Simulation summary

1. Cd2SSe [R3m], (11-20) surface, 8.6 Å film: hybrid DFT (HSE06) E_vac − E_CBM 4.0 eV
2. CoP (cobalt phosphide), film, in (100) orientation,, about 8 Å thick, with B for the outermost P: WC near-Fermi-level density of states (DOS, window half-width ≈ 0.2 eV) 0.630 states/eV per atom
3. AuBiTe4 (gold bismuth telluride) [P2/m], (100) facet, 17.6 Å film: DFT-PBE near-Fermi-level density of states (DOS, window half-width ≈ 0.2 eV) 0.379 states/eV per atom
4. (110)-oriented rutile-type SiO2 surface, 11.9 Å film: DFT (LDA) calculated minimum vertical band gap 3.985 eV; vs experimental value: bulk SiO2 (P42/mnm): optical gap = 8.75 eV (single crystal, 290 K, optical absorption threshold)
5. TaSSe [R3m], 2D form, 1 layer: PBE+D3(BJ) (remark: doubtful) E_vac − E_F 5.7 eV
6. alumotantite (AlTaO4), (010) facet, 5.6 Å film: DFT-PBEsol E_vac − E_CBM 3.1 eV
7. (110)-oriented antifluorite Na2Se surface [Fm-3m], 14.5 Å film: DFT (LDA) surface energy σ 0.5 J/m^2
8. (001)-oriented α-TeO2 surface [P41212], 7.4 Å film: DFT-PBEsol avg. NN distance r_NN 1.899 Å, film thickness t from the outermost nuclear positions 5.758 Å, minimum interatomic distance 1.897 Å
9. NiAs (nickel arsenide), film, in (11-20) orientation,, about 7 Å thick, with Co for the outermost Ni: DFT-PBEsol near-Fermi-level density of states (DOS, window half-width ≈ 0.2 eV) 0.598 states/eV per atom
10. Si5Ge11 [Pm]: DFT-PBEsol average volume per atom 22 Å^3/atom
11. LuGa3 [Pm-3m]: DFT-PBEsol (remark: doubtful) near-Fermi-level density of states (DOS, window half-width ≈ 0.2 eV) 0.383 states/eV per atom
12. (11-20)-oriented AlBNSb surface [R3m], 8.5 Å film: DFT-PBEsol avg. NN distance r_NN 1.785 Å, film thickness t from the outermost nuclear positions 7.824 Å, minimum interatomic distance 1.413 Å
13. Sn2Ge6S3Se5 [Pm], 2D form, 2 layers: rev-vdW-DF2 avg. NN distance r_NN 2.542 Å, vertical height h between the lowest and highest atoms 19.39 Å, average interlayer distance d 11.10 Å
14. cubic VC, point defect Sc_V, 1 in 16: DFT (r2SCAN) lattice constant a 4.176 Å, ⟨d⟩ from the doped site to its 6 NNs 2.158 Å, volume change per atom 1.992 %
15. alpha-GeSe [Pnma], sheet, 4 layers: HSE06@PBE E_vac − E_CBM 3.5 eV; vs experimental value: GeSe (Pnma): electron affinity = 4.27 eV (ionisation energy less the band gap)
16. SrCeO3 (strontium cerium oxide) [P3m1]: DFT-PBEsol average volume per atom 15 Å^3/atom
17. alpha-Si3N4, point defect Ga_Si (site 2 of 2), 1 in 12: DFT-PBEsol (remark: doubtful: the moment doesn't fit the electron count, so bands are partly filled on this k-mesh) net spin magnetization integrated over the cell 0.500 μB, highest spin magnetic moment among all atomic sites 0.080 μB
18. Mg3GaAlO6 (magnesium gallium aluminum oxide) [R3m], point defect Cl_O (site 4 of 6), 1 in 24: DFT-PBE lattice constant a 3.285 Å, cell parameter along the c axis 41.14 Å, ⟨d⟩ from the doped site to its 3 NNs 2.215 Å, volume change per atom 4.298 %
19. MgZnO2 (magnesium zinc oxide) [P-4m2], neutral point defect V_O, 32-atom cell: PBE0@PBE calculated largest eigenvalue gap in the neighborhood of the Fermi level 3.754 eV, calculated energy gap between occupied and unoccupied states 3.754 eV; vs experimental value: MgZnO2 (alloy, P63mc): band gap = 4.5 eV (film)
20. Bi3SbTe6 [Cm], 2D form, 1 layer: MACE-MPA-0+D3(BJ) (machine-learned potential) cleaving energy 0.5 J/m^2
21. Pt [Fm-3m]: EAM (force field) average volume per atom 16 Å^3/atom; vs experimental value: volume = 15.08 Å³/atom (diffraction)
22. rutile HfO2 [P42/mnm], (001) surface, 6.4 Å film: DFT-PBEsol avg. NN distance r_NN 1.939 Å, film thickness t from the outermost nuclear positions 4.934 Å, minimum interatomic distance 1.917 Å
23. Y2TaNbO8 [C2], P substituting for O (site 4 of 4), 1 in 16: DFT-PBEsol net spin magnetization integrated over the cell 1 μB, highest spin magnetic moment among all atomic sites 0.337 μB
24. Sc3Y2N5 (scandium yttrium nitride) [I4/mmm], (110) facet, 9.4 Å film: DFT-PBE avg. NN distance r_NN 2.237 Å, film thickness t from the outermost nuclear positions 7.247 Å, minimum interatomic distance 2.158 Å